Simulation summary

beryllium tungstate (space group F-43m) by PBEsol -> formation energy -2.35 eV/atom
NbTaW2 (space group Cmm2) by rev-vdW-DF2 -> formation energy -0.04 eV/atom
wurtzite boron phosphide (space group P63mc) by WC -> formation energy -0.44 eV/atom [experimental value: BP (F-43m): formation enthalpy -115 kJ/mol (give or take 0.024, from β-rhombohedral boron and white phosphorus, at 298 K, by fluorine combustion calorimetry)]
W4Ti (space group R-3m) by PET-OMAD-S (machine-learned potential) -> formation energy -0.09 eV/atom
GaAlSb2 (space group R3m) by r2SCAN (remark: doubtful: it includes the strain energy of another functional's geometry) -> formation energy -0.24 eV/atom
TiMoC (space group P3m1) by PBEsol -> formation energy -0.52 eV/atom
ScGaN2 (space group P-4m2) by PET-OMat-S (machine-learned potential) -> formation energy -1.01 eV/atom
PbAl2C2 (space group P-3m1) by LAK -> formation energy 0.33 eV/atom
HfTi3B8 (space group P6/mmm) by MS2 (remark: doubtful: it includes the strain energy of another functional's geometry) -> formation energy -1.03 eV/atom
W2TaC3 (space group P-6m2) by PBEsol -> formation energy -0.26 eV/atom
HfTi2CN2 (space group P3m1) by r2SCAN -> formation energy -1.64 eV/atom
Heusler HfPd2Al (space group Fm-3m) by PBEsol -> formation energy -0.84 eV/atom
SnZn2O3 (space group I4/mmm) by PBEsol -> formation energy -1.04 eV/atom
AgCuAl2 (space group P-6m2) by vdW-DF-C09 -> formation energy -0.08 eV/atom
MoCo2Ag (space group P4/mmm) by LDA -> formation energy 0.36 eV/atom
SnB3 (space group R-3m) by LDA -> formation energy 0.57 eV/atom
Sr4TeO3 (space group Pm-3m) by PBEsol -> formation energy -1.97 eV/atom
beryllium sulfate (space group I-4) by PBEsol -> formation energy -1.95 eV/atom [experimental value: formation enthalpy -281 kcal/mol, or -2.03 eV/atom (298 K)]
NaGe3 (space group Pm-3m) by PBE+D3(BJ) -> formation energy 0.06 eV/atom
AgCu2Al (space group P-6m2) by PBEsol -> formation energy 0.21 eV/atom
Mg4H5F3 (space group Imm2) by PBE+D3(BJ) -> formation energy -1.57 eV/atom
TaTiC (space group P3m1) by PBE -> formation energy -0.65 eV/atom
TaWMo2 (space group F-43m) by PBEsol -> formation energy -0.10 eV/atom
Zn3STe2 (space group I-4m2) by PET-OMAD-S (machine-learned potential) -> formation energy -0.50 eV/atom
zinc selenide (space group P63/mmc) by r²SCAN+rVV10 (remark: doubtful: it includes the strain energy of another functional's geometry) -> formation energy -0.52 eV/atom [experimental value: ZnSe (F-43m): formation enthalpy -163 kJ/mol, or -0.8447 eV/atom (298 K)]
TiTaC2 (space group I41/amd) by r2SCAN -> formation energy -0.97 eV/atom
Mo2TaWN2 (space group P4mm) by revPBE -> formation energy -0.34 eV/atom
ScAuGa (space group P63mc) by r2SCAN -> formation energy -0.81 eV/atom
InGaP2 (space group P3m1) by PET-OMAD-S (machine-learned potential) -> formation energy -0.27 eV/atom
RuCuAl2 (space group P4/mmm) by r2SCAN -> formation energy -0.57 eV/atom
LiCuGa2Te4 (space group I-4) by PET-OMAD-S (machine-learned potential) -> formation energy -0.40 eV/atom
In2PAs (space group R-3m) by PBEsol -> formation energy -0.04 eV/atom